compound  symmetry  system  method  result  experiment
Al2 Ge1 Ti1  I-4m2  no spin  r2SCAN  formation energy per atom -0.36 eV/atom  -
Au1 Bi1 F6  C2/c  -  HSE06  theoretical bandgap energy 3.49 eV  -
Ni1 Sc4 Te2  I4/mcm  -  PBE  magnetic moment per atom 0.05 μB/atom  -
Au3 Cs1 Sb2 Tl2  R-3m  no spin  r2SCAN+rVV10  mass density 9.69 g/cm3; atomisation energy per atom 3.02 eV/atom  -
Mo9H11  R-3m  -  r2SCAN  formation energy per atom 0.03 eV/atom  -
O4 Pb3 Pd1  I4mm  -  HSE06+D3  magnetic moment per atom 0.00 μB/atom  -
Cs2 I6 La1 Tl1  Fm-3m  -  HSEsol  theoretical direct band gap 3.62 eV; theoretical energy gap including spin-orbit interaction 3.33 eV; mass density 4.30 g/cm3; energy above the lowest-energy combination of other phases 56 meV per atom  -
Mg2 Pd1  Fm-3m  -  PBE  formation energy per atom -0.41 eV/atom  -
Al4 C9 Nb4 Zr2  R-3m  -  r2SCAN  theoretical bandgap energy 0.00 eV  -
Cs1 Fe1 Mn1 S3  C2221  -  HSE06  theoretical direct band gap 2.11 eV; mass density 3.25 g/cm3  -
Ru1 Se1 Te1  Pca21  -  r2SCAN  volume per atom 20.0 Å^3/atom  -
Rh2 Se3  Pbcn  no spin  r2SCAN+rVV10  formation energy per atom -0.52 eV/atom  -
Ag1 Br2 Na1  R-3m  -  PBE  formation energy per atom -0.94 eV/atom  -
V2O2(SO4)3  C2  -  r2SCAN+U+rVV10  formation energy per atom -1.67 eV/atom  -
As1 Li1 Mn1  P-62m  -  r2SCAN  maximum local magnetic moment 3.96 Bohr magnetons; magnetic polarization J 0.00 T; energy of the lowest non-ferromagnetic order relative to the ferromagnetic state -269 meV per magnetic atom  As1 Li1 Mn1 (tetragonal, antiferromagnetic, P4/nmm): ordered moment = 3.72 μB (for Mn, 1.6 K, neutron powder diffraction)
Br3 Cs2 I3 Pd1  P4/mmm  -  r2SCAN  formation energy per atom -1.06 eV/atom  -